r²SCAN run on PbGe3Te4 [R3m] finished: CBM effective mass = 0.26 m_e
r²SCAN run on CaPd₃H₂ [P4/mmm] finished: volume = 12 Å³ per atom
r²SCAN+rVV10 run on Ba₂Zn [I4/mmm] finished: planar-surface αs = 43 %, Q_LSP (−ε′/ε″) at 633 nm = 0.69, reflectance (633 nm) = 60 %
r²SCAN+rVV10 run on NbNCl₂ [Imm2] finished: volume = 21 Å³ per atom
rev-vdW-DF2 run on AuBrCl₂ [C2/m] finished: magnetic moment = 0.0 μB per atom
r²SCAN run on Ba₂HoBiO₆ [R3̄] (remark: 4f levels left out) finished: calculated band gap Eg = 2.7 eV
r²SCAN run on Ba₅Ac₂Nb₁₆O₄₀ [Pm], wavelength: 555, thickness: 200 finished: minimum plasma frequency over polarization directions = 0.77 eV, second-highest principal plasma energy divided by the highest = 0.33, photon-energy span of the optically clear window above the lowest-lying plasmon mode = 0.00 eV, reflectance (555 nm) = 13 %, Q_LSP (−ε′/ε″) at 555 nm = 0.00, CIELAB L* = 45
the Bethe-Salpeter equation for an X-ray absorption spectrum (on r²SCAN's bands) run on BeC₂H₆ [Ibam] finished: Be K-edge XANES first-peak cross section (BSE) = 10.8 Mb
r²SCAN+rVV10 run on Tl₂HgGeS₄ [I4̄2m] finished: electron density-of-states effective mass = 0.62 m_e, electron effective mass in the lightest direction = 0.37 m_e, electron effective mass in the heaviest direction = 0.83 m_e, CB to CB+1 separation ΔE at the CBM k-point = 1.31 eV, hole DOS mass = 1.03 m_e, lowest hole effective mass in any crystal direction = 0.58 m_e
PET-OMAD, anharmonic (SCPH) (on a structure that the potential relaxed and DFT didn't) run on Ag₂CaCdBr₆ [R3̄], temperature: 300 finished: static ω_min in the supercell (SCPH, ML potential, T = 300 K) = 17 cm-1, lowest static phonon frequency among unit-cell-doubling modes at room temperature from SCPH using a machine-learning interatomic potential = 23 cm-1, anharmonicity metric σA (MLFF-based SCPH, T = 300 K) = 0.44, MLIP-based SCPH lattice vibrational free energy at room temperature = -73.7 meV per atom, onset temperature of phonon stability (SCPH, ML potential) = 0.0 K
r²SCAN run on Nd₃NbO₇ [Cmc2₁] finished: shear modulus = 70 GPa, modulus of elasticity in tension = 178 GPa
r²SCAN+rVV10 run on phenakite-type Li₂BeF₄ finished: volume = 11 Å³ per atom; vs expt.: volume = 10.82 Å³/atom (diffraction)
HSE run on Li₉Br₇Cl₂ [Fm3̄m] finished: calculated direct band gap = 6.37 eV
PBEsol, harmonic run on YbIrH₃ [Pm3̄m], element: Ir finished: softest optical mode frequency at q = 0 in GGA-PBEsol (negative if unstable) = 85 cm-1, ω_max(Γ) (PBEsol, no NAC) = 1216 cm-1, PBEsol-calculated frequency of the lowest-lying cell-doubling phonon (negative for an unstable mode) = 55 cm-1, PBEsol minimum phonon frequency ω_min (negative if imaginary, otherwise set to 0) = 0 cm-1, maximum phonon frequency (PBEsol) = 1524 cm-1, mean vibrational frequency calculated with the PBEsol functional = 561 cm-1
r²SCAN+rVV10 run on InGeSbSe₄ [R3m] finished: calculated density = 5.93 g cm⁻³, cohesive energy (E_coh) = 3.29 eV per atom
r²SCAN run on Lu₂RhIr [P4/mmm] finished: E_f = -1.0 eV per atom
r²SCAN run on NaZnNb₃O₉ [Cc] finished: E_f = -2.6 eV per atom
r²SCAN+rVV10 run on Y2WO6 [P212121] finished: magnetic moment = 0.0 μB per atom
r²SCAN run on Rb2Pb2O3 [I213] finished: volume = 24 Å³ per atom
r²SCAN run on Ac₂NiPd [Amm2] finished: magnetic moment = 0.0 μB per atom
GGA-PBE run on Sr₂GaPb [Amm2] finished: calculated density = 5.43 g cm⁻³, energy relative to the most stable decomposition products = 36 meV per atom, cohesive energy (E_coh) = 2.69 eV per atom, DOS at EF = 0.37 per eV per atom
r²SCAN, from the optical spectrum run on Zr2In2Pb5C [P-3m1] finished: plasma frequency of the Drude term = 5.23 eV
r²SCAN, for the best-conducting or the mean polarisation run on PtSbS [P2₁3] finished: lowest plasmon energy for the most conductive or the average polarisation = 19.47 eV
r²SCAN run on La₄PaCoRu [Cc] finished: magnetic moment = 0.0 μB per atom
r²SCAN+rVV10, harmonic run on Cs₂K₂CdP₂ [R3̄m], element: K finished: r2SCAN+vdW rms vibrational amplitude of K per Cartesian direction at 298 K = 0.202 angstrom
DFT-LDA run on RhSn2 [I4/mcm], compare: structure finished: DFT-LDA atomic volume = 18.91 Å³ per atom, E_f (LDA) = -0.438 eV per atom; vs expt.: volume = 19.25 Å³/atom (diffraction)
r²SCAN+rVV10 run on scheelite-type AgReO₄ finished: highest hole effective mass in any crystal direction = 48.29 m_e, VB1–VB2 splitting at the VBM = 0.22 eV, minimum energy separation to the next conduction band for states near the CBM = 0.20 eV, minimum VB1–VB2 splitting over states near the VBM = 0.00 eV, splitting between the spin-up and spin-down conduction band minima = 0.00 eV, absolute VBM offset between spin channels = 0.00 eV
r²SCAN run on CaNiPH [P4/nmm] finished: volume = 14 Å³ per atom
DD-RSH-CAM with spin-orbit coupling run on NaLa₅Ti₅O₁₈ [R3] finished: calculated difference between the lowest direct and fundamental band gaps (E_dir − Eg) in DD-RSH-CAM = 0.06 eV
r²SCAN run on clinoenstatite-type MgGeO₃ finished: electronic dielectric permittivity εel (r2SCAN meta-GGA) = 3.17
r²SCAN run on NaAcTi2O6 [Amm2] (remark: without LO-TO splitting) finished: maximum zone-center phonon frequency (no LO-TO splitting) = 788 cm-1
G0W0 with spin-orbit coupling run on Li2SiS3 [Cmc21] finished: calculated band gap Eg = 5.2 eV